Calculated properties

We ran r2SCAN on Ga₃IrNi₄Y₂ in P4̄m2 and found that its magnetisation is 0.016 T and its spin polarisation at Fermi level is 10 %.

When IrO₅P in C2/c is calculated with r2SCAN, the magnetisation is 0.16 T and the spin polarisation at Fermi level is -49 %.

When ZrMnP (Pnma) is measured, the net moment is 0.633 μB/atom (at 50 K, by magnetometry, on a single crystal). When ZrMnP in Pnma is calculated with r2SCAN, the magnetisation is 0.55 T and the spin polarisation at Fermi level is -29 %.

When Rb3LiCd2F9 in P-3m1 is calculated with r2SCAN, the magnetisation is 0.050 T and the spin polarisation at Fermi level is -99 %.

When Br₆FrV₂ in C2/m is calculated with r2SCAN+U+rVV10, the magnetisation is 0.18 T and the spin polarisation at Fermi level is 100 %.

Experimentally, CoPt3 (Pm-3m) has a saturation magnetisation of 0.377 T. We ran r2SCAN on CoPt3 in P-6m2 and found that its magnetisation is 0.65 T and its spin polarisation at Fermi level is -52 %.

We ran r2SCAN on Fe2Pt8Al in C2/m and found that its magnetisation is 0.61 T and its spin polarisation at Fermi level is -28 %.

When GaGe₃Ni₄Sc₂ in P4̄m2 is calculated with r2SCAN, the magnetisation is 0.063 T and the spin polarisation at Fermi level is -4 %.

We ran r2SCAN on Ca₂NpO₆V in P2₁/c and found that its magnetisation is 0.37 T.

We ran r2SCAN+U on Br₆KPuSc in P3̄1c and found that its magnetisation is 0.21 T.

When TiNb14Pt in Cmmm is calculated with r2SCAN, the magnetisation is 0.058 T and the spin polarisation at Fermi level is -6 %.

We ran r2SCAN+rVV10 on Ca₂Cl₈PuRb in P2/m and found that its magnetisation is 0.16 T.

When CeLa₂Na₃S₆ in C2/m is calculated with r2SCAN+rVV10, the magnetisation is 0.039 T.

We ran r2SCAN on Ni4RhGa in P-1 and found that its magnetisation is 0.40 T and its spin polarisation at Fermi level is -54 %.

When F₇IrRb₃ in Cm is calculated with r2SCAN, the magnetisation is 0.056 T.

When As₅La₆ in C2/m is calculated with r2SCAN+rVV10, the magnetisation is 0.035 T and the spin polarisation at Fermi level is -15 %.